Simulation summary

Sn3Si6C (Imm2) | DFT (PBEsol) | calculated band gap 0.00 eV
Li10Zn4O9 (P42/nmc) | DD-RSH-CAM | calculated band gap 6.16 eV
Ba3SrZn3Cl14 (P31m) | HSE12s | calculated band gap 5.68 eV
MgHg2ZnTe4 (Pmm2), -3% uniaxial strain along [001] | B3LYP | calculated band gap 1.44 eV
CsY2H7 (Cmmm) | AK13 | calculated band gap 4.67 eV
C18H14O2Se2 (P-1) | HSE06+D3(BJ) | calculated band gap 1.16 eV
WTe3 (Cmcm), +3.6% shear strain between [001] and [100] | hybrid DFT (HSE06) | calculated band gap 0.00 eV
BiMnO3 (R3) | DFT (PBEsol) (remark: not the ground state) | calculated band gap 0.27 eV [experiment: BiMnO3 (monoclinic distorted perovskite, C2/c): band gap 0.9 eV (powder, soft X-ray emission and absorption)]
Be2HgZnSeTe3 (Pmm2) | hybrid DFT (HSE06) | calculated band gap 1.76 eV
TiNi2Al (P4/mmm) | hybrid DFT (HSE06) | calculated band gap 0.00 eV [experiment: TiNi2Al (Heusler, Fm-3m): band gap 0 eV (a metal, no gap)]
NiCo3Ge3Si (R3), -1.6% biaxial strain in the (10-10) plane | DFT (PBEsol) | calculated band gap 0.00 eV
zinc blende BeS (F-43m), +1.5% biaxial strain in the (111) plane | hybrid DFT (HSE06) | calculated band gap 4.03 eV [experiment: unstrained BeS (F-43m): band gap 5.5 eV]
C3H5AuClN (P21/m), at 8 GPa | HSE06+D3 | calculated band gap 3.60 eV
In3GaAl3P7 (R3m) | evGW0@r2SCAN | calculated band gap 1.93 eV
Ag2Li2MoO4 (C2/m), on the lattice of Na2Li2MoO4 | HISS | calculated band gap 0.00 eV
BaCdZnBi2 (Cmc21) | DFT (PBEsol) | calculated band gap 0.00 eV